Calculated properties

[HSE06+D3(BJ)] Zr3S2Se4 (P3m1), P substituting for S (site 2 of 2), 12.5% P: computed width of the largest electronic gap close to E_F = 0.856 eV, computed gap between the highest occupied and lowest unoccupied levels = 0.000 eV
[DFT-LDA] double perovskite dicesium sodium yttrium hexachloride, neutral cesium vacancy, calculated in a cell of 30 atoms: computed width of the largest electronic gap close to E_F = 4.982 eV, computed gap between the highest occupied and lowest unoccupied levels = 0.000 eV
[HISS+SOC] TiMo4S8Se2, 2D form: computed width of the largest electronic gap close to E_F = 0.668 eV, computed gap between the highest occupied and lowest unoccupied levels = 0.126 eV
[DD-RSH-CAM] MgCdHg6S8 (P-42m), Te substituting for S (next to 1 Cd and 3 Hg), 1 in 16: computed width of the largest electronic gap close to E_F = 1.050 eV, computed gap between the highest occupied and lowest unoccupied levels = 1.050 eV
[HSE06 hybrid DFT] NaO2Br (P21/c): computed width of the largest electronic gap close to E_F = 3.656 eV, computed gap between the highest occupied and lowest unoccupied levels = 3.656 eV
[HSE06 hybrid DFT] Zn5SSe3Te (P1), neutral Te-on-Zn antisite (next to 2 S, 1 Se and 1 Te), 30-atom cell: computed width of the largest electronic gap close to E_F = 1.338 eV, computed gap between the highest occupied and lowest unoccupied levels = 1.338 eV
[r2SCAN meta-GGA] silver aluminium oxide (AgAlO2) (No. 194), gallium on the silver site, 1/8 substitution: computed width of the largest electronic gap close to E_F = 0.327 eV, computed gap between the highest occupied and lowest unoccupied levels = 0.327 eV; vs experimental value: undoped AgAlO2 (Pna21): band gap 2.95 eV (powder)
[HSEsol] 3R β-CuCNS, molybdenum on the copper site, 1/8 substitution (remark: doubtful: the run may have ended in a false, metastable or unconverged electronic or spin state): computed width of the largest electronic gap close to E_F = 0.691 eV, computed gap between the highest occupied and lowest unoccupied levels = 0.000 eV; vs experimental value: undoped CuCNS (beta, hexagonal (rhombohedral), R3m): band gap 3.6 eV (powder, UV-visible absorption)
[HSE06 hybrid DFT] stannous iodide (SnI2) (No. 12), tellurium on the iodine site (site 2 of 3), 1/18 substitution: computed width of the largest electronic gap close to E_F = 1.303 eV, computed gap between the highest occupied and lowest unoccupied levels = 0.000 eV, net spin magnetisation per cell = 1 μ_B, largest atomic spin magnetic moment = 0.384 μ_B; vs experimental value: undoped SnI2 (C2/m): band gap 2.4 eV
[AM05] germanium disulphide (GeS2) (No. 122): computed width of the largest electronic gap close to E_F = 2.591 eV, computed gap between the highest occupied and lowest unoccupied levels = 2.591 eV; vs experimental value: GeS2 (phase not stated): band gap 3.4 eV
[GGA-PBEsol] RbLiCl2 (No. 129), neutral native chlorine interstitial, calculated in a cell of 32 atoms: computed width of the largest electronic gap close to E_F = 3.693 eV, computed gap between the highest occupied and lowest unoccupied levels = 0.505 eV
[r2SCAN+D3(BJ)] 3R-gallium monoselenide: computed width of the largest electronic gap close to E_F = 1.430 eV, computed gap between the highest occupied and lowest unoccupied levels = 1.430 eV; vs experimental value: band gap 2.0 eV